Simulation summary

yttrium(III) nitride [P6_3/mmc] by DFT-HSE06 => theoretical least direct gap 1.98 eV, theoretical band gap with spin-orbit coupling 1.69 eV; vs experiment: YN (Fm-3m): smallest direct gap = 1.45 eV (powder, optical absorption edge), band gap = 1.5 eV
DyTeI [Pmmn] by r2SCAN+rVV10 => electron mass within layers 0.60 m_e, electron density of states mass 1.5 m_e, effective density of conduction states at 300 K 4.5e+19 per cm³, distance to the next conduction band 0.00 eV, hole mass 0.53 m_e, hole mass within layers 0.35 m_e